Ga3As2Bi (I-4m2) by DFT-LDA (remark: doubtful) → shear modulus (Hill average) 32.56 GPa, Young's modulus (Hill average) 82.76 GPa, elastic constant C11 108.7 GPa, elastic constant C12 28.40 GPa, elastic constant C13 43.70 GPa, elastic constant C33 93.15 GPa
titanium tin platinum sulfide (TiSnPt2S8) (C2/m) by MACE-MPA-0 (machine-learned potential) → shear modulus (Hill average) 20.33 GPa, Young's modulus (Hill average) 52.58 GPa
indium gallium aluminum phosphide (InGa4AlP6) (P3m1) by PET-MAD-S 1.6 (machine-learned potential) → shear modulus (Hill average) 45.06 GPa, Young's modulus (Hill average) 113.1 GPa, elastic constant C11 141.2 GPa, elastic constant C12 51.46 GPa, elastic constant C13 33.23 GPa, elastic constant C33 173.1 GPa
La2GeBr2 (R-3m) by rev-vdW-DF2 → shear modulus (Hill average) 14.15 GPa, Young's modulus (Hill average) 35.73 GPa, elastic constant C11 66.10 GPa, elastic constant C12 18.74 GPa, elastic constant C13 12.88 GPa
R8 Ge (R-3) by GFN1-xTB (tight binding) → shear modulus (Hill average) 34.20 GPa, Young's modulus (Hill average) 86.18 GPa, elastic constant C11 113.4 GPa, elastic constant C12 41.16 GPa, elastic constant C13 36.27 GPa, elastic constant C33 88.80 GPa; vs experiment: Ge (Fd-3m): shear modulus 54.5 GPa (isotropic aggregate from single-crystal elastic data), Young's modulus 128 GPa
palladium nickel silicide (PdNiSi4) (R-3m) by PET-OMat-S (machine-learned potential) (remark: doubtful: it relaxed to a cell whose proportions differ from the given one's by over 8%) → shear modulus (Hill average) 32.10 GPa, Young's modulus (Hill average) 89.08 GPa, elastic constant C11 184.7 GPa, elastic constant C12 113.5 GPa, elastic constant C13 104.0 GPa, elastic constant C33 178.2 GPa
gallium vanadium carbide (GaVC2) (R3m) by PET-MAD-S 1.6 (machine-learned potential) → shear modulus (Hill average) 65.63 GPa, Young's modulus (Hill average) 174.2 GPa, elastic constant C11 283.8 GPa, elastic constant C12 128.3 GPa, elastic constant C13 100.7 GPa, elastic constant C33 283.3 GPa
ordered GaTe0.5Se0.5 (P3m1) by PET-OMAD-S+D3(BJ) (machine-learned potential) → shear modulus (Hill average) 21.80 GPa, Young's modulus (Hill average) 54.34 GPa, elastic constant C11 86.05 GPa, elastic constant C12 26.69 GPa, elastic constant C13 15.97 GPa, elastic constant C33 48.32 GPa
rock-salt AgBr, initially in the B1 phase by GGA-PBEsol → shear modulus (Hill average) 10.58 GPa, Young's modulus (Hill average) 29.74 GPa, elastic constant C11 78.10 GPa, elastic constant C12 39.67 GPa, elastic constant C44 6.93 GPa, Poisson's ratio (Hill average) 0.406; vs experiment: shear modulus 8.8 GPa, Young's modulus 24.7 GPa, C11 56.3 GPa (rock-salt, single crystal, 300 K), C12 33 GPa (rock-salt, single crystal, 300 K), C44 7.2 GPa (single crystal, 293 K, ultrasonic), Poisson's ratio 0.401 (isotropic-solid value)
titanium niobium vanadium nitride (Ti2Nb2VN5) (R3m) by MACE-MPA-0 (machine-learned potential) → shear modulus (Hill average) 127.2 GPa, Young's modulus (Hill average) 330.1 GPa, elastic constant C11 439.4 GPa, elastic constant C12 167.2 GPa, elastic constant C13 218.6 GPa, elastic constant C33 354.6 GPa
zirconium niobium carbide (Zr3NbC4) (Pm-3m) by PET-OMat-S (machine-learned potential) → shear modulus (Hill average) 167.1 GPa, Young's modulus (Hill average) 404.0 GPa, elastic constant C11 487.6 GPa, elastic constant C12 103.4 GPa, elastic constant C44 152.2 GPa, Poisson's ratio (Hill average) 0.209
indium telluride (InTe) (R3m) by DFT-LDA → shear modulus (Hill average) 14.74 GPa, Young's modulus (Hill average) 37.52 GPa, elastic constant C11 58.62 GPa, elastic constant C12 19.78 GPa, elastic constant C13 15.72 GPa
scandium yttrium aluminum nitride (ScYAl2N4) (P2/m), lattice parameters set to ScInAl2N4 values by PET-MAD-S 1.6 (machine-learned potential) → shear modulus (Hill average) 170.2 GPa, Young's modulus (Hill average) 416.7 GPa
InAlSb2 (P3m1) by DFT-LDA → shear modulus (Hill average) 26.68 GPa, Young's modulus (Hill average) 68.39 GPa, elastic constant C11 92.51 GPa, elastic constant C12 34.63 GPa, elastic constant C13 29.31 GPa
fluorite CdF2 (Fm-3m) by SevenNet-0 (machine-learned potential) → shear modulus (Hill average) 19.45 GPa, Young's modulus (Hill average) 54.36 GPa, elastic constant C11 146.6 GPa, elastic constant C12 58.94 GPa, elastic constant C44 10.50 GPa, Poisson's ratio (Hill average) 0.397; vs experiment: shear modulus 33 GPa, C11 184 GPa (cubic), C12 66.2 GPa (fluorite, single crystal, 295 K), C44 21.75 GPa, Poisson's ratio 0.36 (fluorite, 295 K, Hill average of single-crystal constants, ultrasonic pulse)
La2Sc4InGaN8 (Cmmm) by SevenNet-0 (machine-learned potential) → shear modulus (Hill average) 70.89 GPa, Young's modulus (Hill average) 188.4 GPa